Relaxed structures from a DFT study of 2H-WSe2 (P63/mmc) with Hf on 4.17% of the W sites (6.7×10²⁰ cm⁻³); bulk layered crystal, periodic array of neutral dopants, at the undoped r2SCAN+rVV10 lattice

They can include metastable forms, forms that only their symmetry keeps from distorting, and reference structures, such as a clean host or a free molecule. Many lattices were held, and may come from another functional.

A doped cell (1 Hf, 48 Se and 23 W atoms), relaxed in r2SCAN+rVV10 on the undoped crystal's lattice:
72
Lattice="-9.9001 -5.7158 0 -9.9001 5.7158 0 0 0 -13.1509" pbc="T T T"
Se -11.543 -4.679 -11.547
Se -13.193 -1.876 -11.539
Se -9.892 -1.877 -11.538
Se -6.624 -1.928 -11.539
Se -18.161 0.937 -11.525
Se -14.872 0.929 -11.538
Se -8.214 0.929 -11.538
Se -4.925 0.936 -11.526
Se -11.542 0.967 -11.525
Se -13.271 3.759 -11.547
Se -9.814 3.759 -11.547
Se -6.563 3.788 -11.538
W -13.2 -3.76 -9.865
W -9.885 -3.761 -9.864
W -18.091 -0.98 -9.864
W -14.843 -0.958 -9.864
W -8.243 -0.959 -9.864
W -4.996 -0.98 -9.865
W -11.543 -0.932 -9.864
W -16.515 1.886 -9.864
W -13.237 1.864 -9.864
W -9.848 1.864 -9.862
W -6.57 1.886 -9.864
Hf -11.543 4.757 -9.864
Se -11.543 -4.678 -8.182
Se -13.194 -1.877 -8.19
Se -9.892 -1.877 -8.19
Se -6.623 -1.928 -8.19
Se -18.16 0.937 -8.203
Se -14.872 0.929 -8.19
Se -8.213 0.928 -8.19
Se -4.925 0.937 -8.204
Se -11.543 0.967 -8.202
Se -13.272 3.76 -8.182
Se -9.814 3.76 -8.181
Se -6.562 3.788 -8.19
Se -9.901 -3.81 -4.958
Se -6.601 -3.811 -4.958
Se -14.85 -0.952 -4.957
Se -11.55 -0.952 -4.958
Se -8.25 -0.952 -4.957
Se -4.95 -0.953 -4.958
Se -1.65 -0.952 -4.96
Se -13.201 1.906 -4.958
Se -9.9 1.906 -4.959
Se -6.6 1.905 -4.958
Se -3.299 1.906 -4.958
Se -8.25 4.763 -4.959
W -8.251 -4.763 -3.29
W -13.2 -1.905 -3.29
W -9.901 -1.905 -3.29
W -6.6 -1.905 -3.29
W -3.3 -1.905 -3.29
W -14.85 0.953 -3.29
W -11.55 0.953 -3.29
W -8.25 0.953 -3.29
W -4.95 0.953 -3.29
W -1.65 0.953 -3.29
W -9.9 3.811 -3.29
W -6.6 3.81 -3.29
Se -9.901 -3.81 -1.621
Se -6.601 -3.811 -1.621
Se -14.85 -0.952 -1.622
Se -11.55 -0.952 -1.621
Se -8.25 -0.952 -1.622
Se -4.95 -0.953 -1.621
Se -1.65 -0.952 -1.619
Se -13.2 1.906 -1.621
Se -9.9 1.906 -1.621
Se -6.6 1.905 -1.621
Se -3.3 1.906 -1.621
Se -8.25 4.763 -1.621
